First-principles data

Measurements on AlAs (F-43m) find a formation enthalpy of -0.60279 eV/atom (298.15 K).
Task: estimate the PBE+D3(BJ) result for zinc-blende AlAs.
Answer: energy of formation -0.4 eV/atom

Task: estimate the DFT-PBEsol result for monoclinic In2PAs [Pm, no. 6] (Pm atomic arrangement with 44% mixed pairs).
Answer: volume 27 Å³/atom

Q: What does LDA+SOC give for hcp Ru [P63/mmc]?
A: The density of states within about 0.2 eV of the Fermi level is 0.803 states/eV per atom and the mean Fermi velocity is 6.556 10⁵ m/s.

Task: estimate the DFT (LDA) result for hexagonal AuSrAs [P63/mmc, no. 194] (under biaxial strain of -1.5% in the (10-10) plane).
Answer: theoretical band gap 0.0 eV

Q: What does HSE06@PBE give for trigonal ZnPbSSe [P3m1, no. 156] (ε_[0001] = +3%, uniaxial)?
A: The theoretical smallest direct gap is 1.211 eV.

Q: What does DFT-PBEsol give for Hf2ZrNbO8 [P-4m2] (+1% biaxial strain in the (110) plane) (remark: doubtful)?
A: The density of states within about 0.4 eV of the Fermi level is 0.259 states/eV per atom.

Task: estimate the PET-MAD-S 1.6 (machine-learned potential) result for monoclinic Al3Ga3N4P2 [Cm, no. 8] (under biaxial strain of -1.2% in the (001) plane).
Answer: energy relative to the unstrained cell 2.995 meV/atom and mean in-plane stress, positive in tension -3.045 GPa

Q: What does DFT-r2SCAN give for InAlPSb [Pmm2] (+0.75% biaxial strain in the (010) plane)?
A: The volume is 28 Å³/atom.

When unstrained ZnS (phase not stated) is measured, the electron mass is 0.28 m_e (at Γ).
Task: estimate the WC result for 18R-ZnS [R3m] (-1% uniaxial strain along [0001]).
Answer: mean electron mass 0.17 m_e

Q: What does PBE+D3(BJ) give for monoclinic Ga4In4P5As3 [Cm, no. 8] (+1.6% strain along the [010] axis, no transverse cell relaxation)?
A: The theoretical band gap is 0.4 eV.

Q: What does DFT-PBE give for SrNi2Ge2 [I4/mmm] (at 9 GPa)?
A: The volume is 17 Å³/atom.

Q: What does r²SCAN+D3(BJ)-ATM give for κ-Al2O3 ((001) in-plane biaxial strain of +2%, no out-of-plane cell relaxation)?
A: The mean electron mass is 0.38 m_e.

Q: What does MACE-MPA-0 (machine-learned potential) give for MgZnSe2 [Pmc21]?
A: The lowest optical phonon at the zone centre (negative if imaginary) is 46.48 cm⁻¹.

Task: estimate the PBE+D3(BJ) result for orthorhombic AuO2 [Cmcm, no. 63].
Answer: density of states within about 0.2 eV of the Fermi level 0.775 states/eV per atom

Q: What does DFT-PBE give for tetragonal In2Sc3N5 [I4/mmm, no. 139]?
A: The energy of formation is -1.0 eV/atom.

Task: estimate the DFT-PBE result for trigonal FeAuTe2 [P-3m1, no. 164].
Answer: net moment 0.0 μB/atom

Measurements on FeO (R-3m) find a volume of 10.07 Å³/atom (8 K, diffraction).
Task: estimate the DFT (LDA) result for tetragonal FeO [I-4m2, no. 119].
Answer: volume 10 Å³/atom

Task: estimate the PBEsol+D3 result for monoclinic ZnMg2CdO4 [Pm, no. 6] (applied [010]–[001] shear of +3.38%).
Answer: hole mass (harmonic mean over directions) 1.012 m_e, energy relative to the unstrained cell 1.201 meV/atom and shear stress 0.901 GPa

Q: What does DFT-PBE give for WMoO4 [P-3m1] (remark: doubtful: it includes the strain energy of another functional's geometry)?
A: The energy of formation is -1.9 eV/atom.

Q: What does DFT-PBE give for Ag2FBr [P4/nmm] (remark: doubtful)?
A: The hole mass (harmonic mean over directions) is 1.080 m_e.

Task: estimate the MACE-MPA-0 (machine-learned potential) result for tetragonal Ti2PbSrO6 [P4/mmm, no. 123] (under biaxial strain of +1% in the (001) plane).
Answer: volume 13 Å³/atom

Task: estimate the DFT-r2SCAN result for ThIr2Si2 [P4/nmm] (+3% biaxial strain in the (001) plane).
Answer: density of states within about 0.2 eV of the Fermi level 0.459 states/eV per atom, energy relative to the unstrained cell 26.80 meV/atom and mean in-plane stress, positive in tension 8.221 GPa

Task: estimate the DFT-r2SCAN result for trigonal Ge3Si3N8 [P31c, no. 159] (under biaxial strain of +2% in the (0001) plane).
Answer: hole mass (harmonic mean over directions) 1.303 m_e and mean in-plane stress, positive in tension 8.585 GPa

Q: What does PBE+U give for tetragonal WGd2BC [P42/mnm, no. 136]?
A: The volume is 18 Å³/atom.

Q: What does DFT-PBEsol give for orthorhombic Ti2VHfO8 [Cmmm, no. 65] (+1.6% strain along the [100] axis, no transverse cell relaxation)?
A: The largest spin moment on one atom is 0.865 μB, the energy relative to the unstrained cell is 3.510 meV/atom and the uniaxial stress, positive in tension is 6.890 GPa.

Task: estimate the DFT-PBEsol result for orthorhombic FeTe2 (remark: doubtful: the gap is so narrow that the bands may be crossed or inverted).
Answer: theoretical smallest direct gap 0.648 eV

Q: What does DFT-PBE give for a two-dimensional crystal of HfSSe?
A: The electron affinity is 5.1 eV.

Task: estimate the DFT-PBEsol result for orthorhombic Zn3Mg2O5 [Imm2, no. 44] (ε_[100] = -2%, uniaxial).
Answer: longest distance from O to its first shell of neighbours 1.980 Å and mean transverse strain 0.698 %

As measured, ZnSe (F-43m) has an electron mass of 0.13 m_e.
Q: What does DFT-PBEsol give for wurtzite ZnSe [P63mc]?
A: The mean electron mass is 0.09 m_e.

Task: estimate the TPSS result for L12 ZnPt3 [Pm-3m, no. 221].
Answer: energy of formation -0.3 eV/atom

Task: estimate the DFT-PBE result for RuNi2Ga [Fm-3m] (at 4 GPa).
Answer: lattice constant a 5.817 Å, density 9.723 g/cm³, mean distance to the nearest neighbour 2.519 Å, shortest distance from Ga to its first shell of neighbours 2.519 Å, longest distance from Ga to its first shell of neighbours 2.519 Å and change in volume -2.107 %

Task: estimate the PBE0@PBE result for orthorhombic SnHfO4 [Cmmm, no. 65] (ε_[001] = +1%, uniaxial).
Answer: theoretical smallest direct gap 4.595 eV